Simulation summary

Formula & Space group & System & Theory & Remark & Result & measured \\
\hline
monoclinic Si$_{2}$H$_{2}$Cl$_{4}$ & P2$_{1}$/c & - & PBEsol+D3(BJ) & - & average electron effective mass 1.69 m0 & - \\
monoclinic Mg$_{4}$CdBeS$_{6}$ & P2/m & - & HSE06 & - & average electron effective mass 0.31 m0 & - \\
tetragonal ordered IrRhZnAl$_{0.75}$In$_{0.25}$ & P-42m & - & HSE06 & - & formation energy -0.77 eV per atom & - \\
K2BaIrO5 & Immm & +0.5% biaxial strain in the (001) plane & MACE-MPA-0 (machine-learned potential) & - & V/N 16.9 Å³ per atom & - \\
α-Al & - & - & PBEsol & - & V/N 16.2 Å³ per atom & volume 16.60 Å³/atom (diffraction) \\
TiNiCu4Al2 & Pmmm & +2% biaxial strain in the (010) plane, other dimensions held & HSE06 & - & calculated electronic band gap 0.00 eV & - \\
tetragonal FeIr$_{2}$Zn & P4/mmm & ε$_{biax}$ = +3% in the (001) plane, all other strains zero & TPSS & - & calculated electronic band gap 0.00 eV & - \\
rhombohedral SrMg$_{2}$Sb$_{2}$O$_{8}$ & R-3 & biaxially strained by +0.75% in the (0001) plane & r2SCAN & - & calculated E$_{g}$^dir 2.624 eV & - \\
tetragonal LaIr$_{2}$GaSi & I4mm & - & PET-OMat-S (machine-learned potential) & - & min. optical phonon freq. at Γ (imag. as negative) 105.0 1/cm & - \\
tetragonal HfAu$_{2}$ & I4/mmm & - & LAK & - & V/N 19.1 Å³ per atom & - \\
SrSbO3 & C2/m & - & r2SCAN & doubtful: two programs disagree under PBEsol & Voigt–Reuss–Hill shear modulus 49.07 GPa; Young's modulus E in the Hill approximation 132.0 GPa; polycrystalline Poisson's ratio ν (Hill average) 0.345; longitudinal wave velocity of the polycrystalline aggregate 5.893 km s⁻¹; shear sound speed (polycrystalline) 2.868 km s⁻¹; elastic-constant Debye temperature T$_{D}$ 395.0 K & - \\
monoclinic ordered BaSi$_{0.25}$Ge$_{0.75}$ & Cm & - & r2SCAN & - & V/N 32.7 Å³ per atom & - \\
rhombohedral ordered Cd$_{0.8}$Zn$_{0.2}$S & R3m & biaxially strained by +2.4% in the (0001) plane & TASK & - & calculated E$_{g}$^dir 2.593 eV & - \\
hexagonal RbPbBi & P6$_{3}$mc & - & r2SCAN & - & calculated electronic band gap 0.39 eV & - \\
monoclinic TeAsBr & C2/m & - & PBEsol+D3(BJ) & - & calculated E$_{g}$^dir 0.747 eV & - \\
tetragonal Ba$_{2}$GaO$_{4}$ & I4/mmm & - & SevenNet-l3i5 (machine-learned potential) & - & C$_{44}$ 31.16 GPa; polycrystalline Poisson's ratio ν (Hill average) 0.300; longitudinal wave velocity of the polycrystalline aggregate 4.555 km s⁻¹; shear sound speed (polycrystalline) 2.433 km s⁻¹; elastic-constant Debye temperature T$_{D}$ 320.6 K & - \\